First-principles data

Task: estimate the r²SCAN result for the Zr-Ag-Al compound Zr₂AgAl (Pmm2).
Answer: density of states N(E) averaged over approximately EF ± 0.2 eV 0.669 states/eV per atom, mean magnitude of the group velocity on the Fermi surface 3.308 10⁵ m/s, intraband plasma frequency ωp (isotropic average) 3.640 eV and orientation-averaged ρλ product 15.30 10⁻¹⁶ Ω m²

Task: estimate the r2SCAN+SOC result for the V-W compound V₄W (R3̄m).
Answer: density of states N(E) averaged over approximately EF ± 0.2 eV 1.375 states/eV per atom

Q: What does GGA-PBEsol give for Pd3IrGeSi3 (R3) (remark: without LO-TO splitting)?
A: The highest phonon wavenumber at q = 0 (without LO–TO splitting) is 285 cm-1.

Task: estimate the HSE result for Au2SnSb (R-3m) (+0.75% biaxial strain in the (11-20) plane) (remark: without LO-TO splitting).
Answer: highest phonon wavenumber at q = 0 (without LO–TO splitting) 118 cm-1

Task: estimate the LDA result for Ga3Al3P2Sb4 (P3m1) (+0.75% uniaxial strain along [11-20]).
Answer: theoretical E_gap 0.0 eV

Measurements on Si0.5Ge0.5 (alloy, amorphous) find an optical gap of 1.43 eV (film, hydrogenated a-Si,Ge:H, about 50 at.% Ge, magnetron sputtered, Tauc plot).
Task: estimate the PBEsol+SOC result for zinc-blende SiGe (F-43m) (-0.5% uniaxial strain along [110]).
Answer: theoretical E_gap 0.4 eV

Q: What does r²SCAN give for ordered Cs₀.₅Rb₀.₅Li₂As₀.₅P₀.₅ (Pmm2)?
A: The lowest optical phonon frequency at Γ (imaginary shown as negative) is 38.15 cm-1.

Task: estimate the HSE result for Mg₅OSe₄ (I4̄m2).
Answer: volume per atom 22 A^3/atom

Task: estimate the GGA-PBEsol result for the Y-Sc-Cu compound YScCu₄ (C2/m) (remark: without LO-TO splitting).
Answer: highest phonon wavenumber at q = 0 (without LO–TO splitting) 260 cm-1

Q: What does GFN1-xTB (tight binding) give for ordered In₀.₅Ga₀.₅N (P3m1) (pressurized to 6 GPa)?
A: The volume per atom is 14 A^3/atom.

Task: estimate the evGW@r2SCAN result for SrGaPO (P3m1).
Answer: theoretical Eg^dir 3.626 eV

Task: estimate the TASK result for Ga₄Al₃P₄As₃ (R3m) (remark: doubtful).
Answer: conduction-band effective mass 0.33 m_e

Q: What does HSE03 give for Au₂In₂PdSb (gold indium palladium antimonide) (R3m)?
A: The theoretical E_gap is 0.0 eV.

Task: estimate the GGA-PBEsol result for Si₂CSn (Fmm2) (-3% isotropic strain within the (010) plane) (remark: without LO-TO splitting).
Answer: highest phonon wavenumber at q = 0 (without LO–TO splitting) 709 cm-1

Experiment gives ZnS (P63mc) at ambient pressure a volume of 19.81 Å³/atom (diffraction).
Task: estimate the Stillinger-Weber (force field) result for wurtzite zinc sulphide (P6₃mc) (pressurized to 6 GPa).
Answer: volume per atom 19 A^3/atom

Task: estimate the r²SCAN result for TaVGe₂Si₂ (C2/m).
Answer: V-site bond length averaged over the 10 nearest neighbours 2.666 angstrom